Simulation summary

| Crystal | Symmetry | System | Functional | Remark | Calculated E$_{g}$ [eV] | observed |
|---|---|---|---|---|---|---|
| Ca2Au2AsBi | P3m1 | - | PBEsol | - | 0.00 | - |
| Mg$_{2}$ZnC$_{3}$N$_{6}$ | C2/m | at p = 4 GPa | HSEsol | - | 4.32 | - |
| h-magnesium monoxide | P6$_{3}$/mmc | ε$_{biax}$ = +1.5% in the (11$\bar{2}$0) plane, all other strains zero | PBEsol | - | 3.13 | unstrained MgO (magnesia, Fm-3m): band gap 7.8 eV |
| GeAsSe | Pnna | - | HSE06+D3(BJ) | - | 2.30 | - |
| InScZnO4 | R3m | on the lattice of InGaZnO4 | PBEsol | - | 2.08 | - |
| SrLaAu$_{2}$Sb$_{2}$ | P$\bar{3}$m1 | - | HSE06 | - | 0.00 | - |
| HfSn$_{2}$ | I4/mcm | - | HSE06 | - | 0.00 | - |
| Mo$_{4}$W$_{5}$ | P$\bar{3}$m1 | shear strain of +3% between the [1$\bar{1}$00] and [0001] directions | HISS+SOC | - | 0.00 | - |
| TaWGeSi$_{3}$ | P4mm | ε$_{biax}$ = +1.6% in the (100) plane, all other strains zero | HSE06 | - | 0.00 | - |
| IrNiIn4 | P4/mmm | - | OFR2 | - | 0.00 | - |
| MgAgAs-type ScAuSn | - | -3% uniaxial deformation along [001], cell otherwise fixed | PBEsol | doubtful: the gap is so narrow that the bands may be crossed or inverted | 0.03 | - |
| γ-H$_{2}$CdO$_{2}$ | - | - | evGW@r2SCAN | - | 4.52 | H2CdO2 (P-3m1): band gap 4.45 eV (nanostructure, 40 nm, optical absorption) |